Calculated properties

Crystal  Symmetry  Case  Method  Remark  Result  observed
ZnCuPtTa  F-43m, no. 216  -  DFT-PBEsol  -  average DOS within approximately ±0.2 eV of the Fermi level 0.332 states/eV per atom; mean carrier speed at the Fermi energy 2.931 10⁵ m/s; G_VRH 26.92 GPa; E_VRH 77.43 GPa; C11 208.9 GPa; C12 208.1 GPa  -
VCaB4  P6/mmm, no. 191  using the CaNbB4 cell parameters  DFT-r2SCAN  -  average DOS within approximately ±0.2 eV of the Fermi level 0.422 states/eV per atom; direction-averaged Drude plasma frequency 3.931 eV; unscreened plasma energy in the basal plane 4.376 eV; c-axis unscreened plasma energy 2.837 eV; direction-averaged resistivity scaling figure of merit (ρ0λ) 12.55 10⁻¹⁶ Ω m²; (ρλ)_ab 10.60 10⁻¹⁶ Ω m²  -
Al3NPSb  P3m1, no. 156  -  DFT (LDA)  doubtful  average DOS within approximately ±0.2 eV of the Fermi level 0.235 states/eV per atom  -
InWTi2  P4/mmm, no. 123  -  DFT-PBEsol  -  average DOS within approximately ±0.2 eV of the Fermi level 0.660 states/eV per atom; mean carrier speed at the Fermi energy 3.392 10⁵ m/s  -
MoHfS3Te  P3m1, no. 156  under 2 GPa pressure  N12-SX  -  average DOS within approximately ±0.2 eV of the Fermi level 0.382 states/eV per atom  -
Pt8Ta  I4/mmm, no. 139  uniaxial strain ∥ [100]: +1.6%  r2SCAN+D3(BJ)-ATM  -  average DOS within approximately ±0.2 eV of the Fermi level 0.815 states/eV per atom; strain energy per atom 2.525 meV/atom; uniaxial normal stress (compression negative) 3.200 GPa  -
Ti6ZnSn  Pm-3  -  DFT-PBEsol  -  average DOS within approximately ±0.2 eV of the Fermi level 1.193 states/eV per atom; G_VRH 64.07 GPa; E_VRH 163.5 GPa; C11 220.7 GPa; C12 72.29 GPa; C44 58.10 GPa  -
BiTaTi2  P4/mmm, no. 123  -  TPSS  -  average DOS within approximately ±0.2 eV of the Fermi level 0.777 states/eV per atom; mean carrier speed at the Fermi energy 3.326 10⁵ m/s  -
InCuZr  P63mc, no. 186  using the ZrAuIn cell parameters  DFT-PBEsol  -  average DOS within approximately ±0.2 eV of the Fermi level 0.437 states/eV per atom  -
HfAu4Si  Cmmm  on the lattice of HfAu4Ga  PBEsol+SOC  -  average DOS within approximately ±0.2 eV of the Fermi level 0.244 states/eV per atom  -
Sr2CuO4  I4/mmm  -  HISS  -  average DOS within approximately ±0.2 eV of the Fermi level 0.070 states/eV per atom  -
PdTe2  Pnnm, no. 58  -  optPBE-vdW  -  average DOS within approximately ±0.2 eV of the Fermi level 0.545 states/eV per atom  -
Ni2CuSc3  P4/mmm, no. 123  -  vdW-DF3-opt2  -  average DOS within approximately ±0.2 eV of the Fermi level 0.690 states/eV per atom  -
1T-PtTe2  -  -  r2SCAN+D3(BJ)  -  average DOS within approximately ±0.2 eV of the Fermi level 0.410 states/eV per atom  -
AlHfC2  P4/mmm, no. 123  uniaxial [001] strain of +2.4%, laterally clamped  SCAN  -  average DOS within approximately ±0.2 eV of the Fermi level 0.588 states/eV per atom; mean carrier speed at the Fermi energy 4.535 10⁵ m/s; strain energy per atom 6.262 meV/atom; uniaxial normal stress (compression negative) 7.647 GPa  -
Ir7Fe  Fm-3m, no. 225  -  vdW-DF2  not the ground state; doubtful  average DOS within approximately ±0.2 eV of the Fermi level 0.997 states/eV per atom  -
Zn2PtSr  R3m, no. 160  -  vdW-DF  -  average DOS within approximately ±0.2 eV of the Fermi level 0.466 states/eV per atom; mean carrier speed at the Fermi energy 6.354 10⁵ m/s; direction-averaged Drude plasma frequency 5.404 eV; unscreened plasma energy in the basal plane 6.159 eV; direction-averaged resistivity scaling figure of merit (ρ0λ) 13.31 10⁻¹⁶ Ω m²; (ρλ)_ab 11.03 10⁻¹⁶ Ω m²  -
Ga2Ag2LaSr  P-3m1, no. 164  uniaxial strain ∥ [11-20]: -1.2%  DFT-PBEsol  doubtful: it relaxed to a cell whose proportions differ from the given one's by over 8%  average DOS within approximately ±0.2 eV of the Fermi level 0.895 states/eV per atom; strain energy per atom 0.743 meV/atom; uniaxial normal stress (compression negative) -0.668 GPa  -
Hf2V2CN2  Imm2  -  r2SCAN+SOC  -  average DOS within approximately ±0.2 eV of the Fermi level 0.535 states/eV per atom  -
Al2Ni4TiSc  P4/mmm, no. 123  -  r2SCAN+SOC  -  average DOS within approximately ±0.2 eV of the Fermi level 0.623 states/eV per atom  -
InTe  Fm-3m  +1.2% biaxial strain in the (111) plane  WC  -  average DOS within approximately ±0.2 eV of the Fermi level 0.498 states/eV per atom; mean carrier speed at the Fermi energy 9.410 10⁵ m/s  -
BaGeO  R-3m, no. 166  -  DFT-HSE06  -  average DOS within approximately ±0.2 eV of the Fermi level 0.246 states/eV per atom  -
Hf4CO  P2/m  -  MS0  -  average DOS within approximately ±0.2 eV of the Fermi level 0.690 states/eV per atom  -
Sn2GeSi5  P3m1, no. 156  -  r2SCAN-L  -  average DOS within approximately ±0.2 eV of the Fermi level 0.052 states/eV per atom  -
B11 AuTi  P4/nmm, no. 129  uniaxial strain ∥ [001]: +0.8%  r2SCAN+SOC  -  average DOS within approximately ±0.2 eV of the Fermi level 0.505 states/eV per atom; mean carrier speed at the Fermi energy 4.355 10⁵ m/s; strain energy per atom 0.403 meV/atom; uniaxial normal stress (compression negative) 0.976 GPa  -
A15 V3Si  Pm-3n  +1.6% uniaxial strain along [111], other dimensions held  DFT-PBEsol  -  average DOS within approximately ±0.2 eV of the Fermi level 1.521 states/eV per atom; strain energy per atom 2.521 meV/atom; uniaxial normal stress (compression negative) 4.324 GPa  -
GeSn4C  Cm  at 3 GPa  DFT-PBEsol  -  average DOS within approximately ±0.2 eV of the Fermi level 0.137 states/eV per atom  -
Fe3Si  Fm-3m, no. 225  -  LAK  -  average DOS within approximately ±0.2 eV of the Fermi level 0.815 states/eV per atom; mean carrier speed at the Fermi energy 3.572 10⁵ m/s; spin polarization P close to the Fermi level -60.09 %; largest local spin magnetic moment μ_spin 2.753 Bohr magnetons  ordered moment = 2.4 μB (for Fe)
Hf3S3Se2Te  P3m1  +0.75% biaxial strain in the (0001) plane  MS0  -  average DOS within approximately ±0.2 eV of the Fermi level 0.171 states/eV per atom  -
Pd3Co  P4/mmm, no. 123  +2% equibiaxial strain in (001)  DFT-r2SCAN  -  average DOS within approximately ±0.2 eV of the Fermi level 0.985 states/eV per atom; mean carrier speed at the Fermi energy 3.550 10⁵ m/s; spin polarization P close to the Fermi level -66.72 %; largest local spin magnetic moment μ_spin 2.268 Bohr magnetons; mean in-plane stress (negative in compression) 3.474 GPa  unstrained Pd3Co (phase not stated): ordered moment = 2 μB (for Co, neutron diffraction)
MoP2  C2/m  -  MS0  -  average DOS within approximately ±0.2 eV of the Fermi level 0.193 states/eV per atom  -
A15 AuV3  -  +1.2% equibiaxial strain in (001)  DFT-HSE06  doubtful: the average over energy may be far from the value at the Fermi level itself, and can even change the other way  average DOS within approximately ±0.2 eV of the Fermi level 0.768 states/eV per atom  -